First-principles data

At the r²SCAN level, HgMg₄LiSi (P4/mmm) shows an enthalpy of formation of -0.2 eV/atom.
At the r2SCAN+rVV10 level, In₂Ag₂TeSe₃ (C2) shows a net magnetic moment μ of 0.0 μ_B/atom.
At the HSE level, InPbSeI (Pmn2₁) shows a calculated smallest direct gap of 1.48 eV and a calculated energy gap including spin-orbit interaction of 1.13 eV.
At the r2SCAN+rVV10 level, Te3Se4 (R-3m) shows an enthalpy of formation of 0.1 eV/atom.
According to r2SCAN+U, TaFe₂O₅ (P1̄) has a frequency of the lowest Γ-point optical mode of 52 cm-1.
According to r²SCAN, CdBi₂O₄ (P4₂/mbc) has a volume of 18 Å³/atom. Experimentally, CdBi2O4 (I41/amd) has a volume of 17.49 Å³/atom (293 K, diffraction).
At the r2SCAN+rVV10 level, a (001)-oriented AgCuMg₂Sb₂ surface (I4̄c2) shows an IP of 4.2 eV.
According to r2SCAN+rVV10, from the Fermi surface, BiSn2O6 (P42/mnm) has a mean plasma energy ħω_p of 2.19 eV.
At the r²SCAN level, In₂BiS₄ (P4/nnc) shows a mass density of 4.76 g cm⁻³, an E_hull (compound itself excluded from the hull) of 22 meV/atom and a cohesive energy of 3.33 eV/atom.
At the r2SCAN+rVV10 level, Sn₂PbGeTe₄ (Cm) shows an aa component of the lattice thermal conductivity tensor at 300 K (BTE with r2SCAN force constants) of 0.87 W/m-K, a lattice contribution to the thermal conductivity along b at 300 K (Boltzmann transport, r2SCAN meta-GGA) of 1.16 W/m-K, a lattice thermal conductivity κ_L in the c direction at 300 K from the phonon BTE with the r2SCAN functional of 1.04 W/m-K, a MFP below which phonons contribute 50% of κ_lat at 300 K (r²SCAN, BTE) of 9.5 nm, a κ_L (avg., isotopically pure, 300 K, r2SCAN-BTE) of 1.04 W/m-K and a four-phonon contribution to the total scattering rate of heat-carrying phonons at 300 K (BTE, r2SCAN) of 12.3 %.
At the r2SCAN0 level, HgSi₂O₅ (P1̄) shows a static ε_r of 4.
At the r²SCAN level, Mo₂WSnO₈ (Cm) (temperature: 300, carriers: electrons, doping: 19) shows an electron drift mobility along the second-best axis at T = 300 K from AMSET of 5 cm²/Vs, a relative contribution of polar optical phonons to electron scattering in the pure crystal at 300 K of 93 %, a polar optical phonon scattering rate of electrons in the pure crystal at 300 K of 74.7 per ps, an electron mobility at n = 10¹⁹ cm⁻³ and 300 K (AMSET) of 5 cm²/Vs, an electrical conductivity σ calculated with AMSET for 10¹⁹ cm⁻³ electron doping at 300 K of 7 S/cm and a (S²σ)_max along the best-performing axis (n-type, T = 300 K, AMSET) of 25.8 μW/(cm K²).
According to r²SCAN, magnetite (Fe₃O₄) has a volume of 10 Å³/atom. As measured, it has a volume of 10.57 Å³/atom (diffraction).
According to GGA-PBEsol, a (110)-oriented Co₂P surface (Fm3̄m) (spin-restricted) has a vacuum work function of 4.8 eV.
According to r²SCAN, ScYCa₄N₄ (P2/m) has a bulk modulus K of 58 GPa.
At the r²SCAN level, KHf2Zr4As3Te6 (C2/m) shows an a-axis plasma energy ħω_p of 3.81 eV, a plasma frequency along the b axis of 3.78 eV, a ħω_p,c of 0.30 eV and a ratio of the second-smallest to the smallest plasma frequency of 12.6.